Computed values

- orthorhombic Pd$_{2}$GeIn in C222, at 5 GPa: r²SCAN longest distance from Pd to its first shell of neighbours 2.963 Å, change in volume -4.186 %
- monoclinic Cd$_{3}$Se$_{3}$O$_{10}$ in P2$_{1}$: WC calculated band gap 3.18 eV [expt.: band gap = 4.39 eV (298 K, UV-vis diffuse reflectance)]
- Tm3Co2Ni2C7 in Cmcm: GGA-PBE lattice constant a 3.623 Å, lattice constant b 18.17 Å, lattice constant c 8.449 Å
- monoclinic ordered Mg$_{0.375}$Zn$_{0.625}$O in Pm, +1% uniaxial strain parallel to [001]: DFT-LDA longest distance from O to its first shell of neighbours 1.973 Å, mean transverse strain -0.362 %
- monoclinic PdNi$_{7}$ in C2/m: PET-OMat-S (machine-learned potential) lowest optical phonon at the zone centre (negative if imaginary) 125.5 cm⁻¹
- trigonal PbBi$_{4}$Te$_{7}$ in P-3m1: PBE+D3(BJ) volume 33.7 Å³ per atom
- alpha-NiS: GGA-PBE (remark: doubtful) mean Fermi velocity 3.506 10⁵ m/s
- trigonal YAgOS in P3m1: GGA-PBEsol energy of formation -1.49 eV per atom
- orthorhombic ordered Ba$_{0.5}$Sr$_{0.5}$Hf$_{0.5}$Zr$_{0.5}$O$_{3}$ in Pmmm: GGA-PBEsol calculated smallest direct gap 3.468 eV
- Hf₂MoTiO₈ in P-42m: GGA-PBEsol volume 10.3 Å³ per atom
- orthorhombic RbNiHfO$_{4}$ in Imm2: r²SCAN calculated gap between filled and empty bands at the mesh's k-points, which can be wider than the band gap (0 if under 0.1 eV) 1.54 eV
- wurtzite InP in P63mc, +3.6% uniaxial strain along [0001], other dimensions held: GLLB-SC calculated band gap 1.09 eV [expt.: InP (P63mc): band gap = 1.42 eV (nanostructure, 300 K, photoluminescence)]
- 4H-SiC in P63mc, +1.6% uniaxial strain along [1-100]: r²SCAN calculated smallest direct gap 3.707 eV [expt.: unstrained SiC (cubic, F-43m): smallest direct gap = 6.0 eV (300 K)]
- Ir2Co3 in Immm, -2.25% biaxial strain in the (001) plane: GGA-PBE longest distance from Co to its first shell of neighbours 2.841 Å, strain normal to the (001) plane 1.974 %
- monoclinic MoMn$_{3}$O$_{8}$ in P2/m, under biaxial strain of +2% in the (001) plane, other dimensions fixed: GGA-PBE mean distance to the nearest neighbour 1.931 Å, shortest distance from Mn to its first shell of neighbours 1.896 Å, longest distance from Mn to its first shell of neighbours 2.025 Å
- monoclinic Ta$_{3}$VSe$_{10}$ in Cm: GGA-PBE volume 30.1 Å³ per atom
- trigonal TaSnSe$_{4}$ in P-3m1: PBE+D3(BJ) lattice constant a 3.648 Å, lattice constant c 12.15 Å, density 7.302 g/cm³, mean distance to the nearest neighbour 2.656 Å, shortest distance from Se to its first shell of neighbours 2.632 Å, longest distance from Se to its first shell of neighbours 2.681 Å
- ferroelectric orthorhombic ZrO$_{2}$, uniaxial [100] strain of +2.4%, laterally clamped: GGA-PBEsol energy relative to the unstrained cell 6.803 meV/atom, uniaxial stress, positive in tension 7.682 GPa
- monoclinic ordered YSc$_{0.5}$In$_{0.5}$N$_{2}$ in C2/m: GGA-PBEsol lowest optical phonon at the zone centre (negative if imaginary) 109.8 cm⁻¹, mean electronic relative permittivity 9.499
- rhombohedral MoIr in R-3m, +3% (0001) biaxial strain: r²SCAN calculated band gap 0.00 eV [expt.: unstrained MoIr (Pmma): band gap = 0 eV (a metal, no gap)]
- tetragonal ordered PbTi$_{0.5}$Hf$_{0.5}$O$_{3}$ in P4/mmm: r²SCAN (remark: doubtful) volume 13.1 Å³ per atom
- vacancy-ordered double perovskite Rb$_{2}$SnBr$_{6}$, +0.5% (110) biaxial strain: GGA-PBE mean electronic relative permittivity 3.244, long-wavelength refractive index (mean over directions) 1.801
- W3ReS7Te in P3m1: GGA-PBEsol calculated band gap 0.00 eV
- hexagonal LiIO$_{3}$, +1% uniaxial strain parallel to [0001]: GGA-PBEsol (remark: without LO-TO splitting) top optical phonon 778 cm⁻¹ [expt.: unstrained LiIO3 (P63): highest zone-centre phonon = 848 cm⁻¹ (single crystal, E1 polar mode, Raman)]
- orthorhombic BaPbZr$_{2}$O$_{6}$ in Pmm2, +1.5% uniaxial strain parallel to [001]: vdW-DF (remark: doubtful) hole mass (harmonic mean over directions) 1.652 m_e
- orthorhombic MnFeCoNi in Pmm2: GGA-PBEsol (remark: not the ground state) volume 10.3 Å³ per atom
- rhombohedral ordered Ge$_{0.1}$Sn$_{0.9}$ in R3m: GFN1-xTB (tight binding) elastic constant C44 16.84 GPa
- monoclinic SiO$_{2}$ in C2/c, -2.25% (001) biaxial strain: Vashishta (force field) volume 13.8 Å³ per atom [expt.: unstrained SiO2 (C2/c): volume = 17.22 Å³/atom (diffraction)]
- monoclinic ZrS$_{3}$ in P2$_{1}$/m: PBE+D3(BJ) lowest optical phonon at the zone centre (negative if imaginary) 78.95 cm⁻¹
- tetragonal CaBi$_{2}$Pb in P4/mmm, using the LaBi$_{2}$Pb cell parameters: BLYP density of states within about 0.2 eV of the Fermi level 0.638 states/eV per atom, mean Fermi velocity 6.229 10⁵ m/s
- tetragonal SrAl$_{4}$ in I4/mmm, uniaxial [001] strain of +3%, laterally clamped: PET-MAD-S 1.6 (machine-learned potential) energy relative to the unstrained cell 6.307 meV/atom, uniaxial stress, positive in tension 2.970 GPa
- GeSi5N8 in Pm, -0.75% biaxial strain in the (001) plane: GGA-PBE volume 10.9 Å³ per atom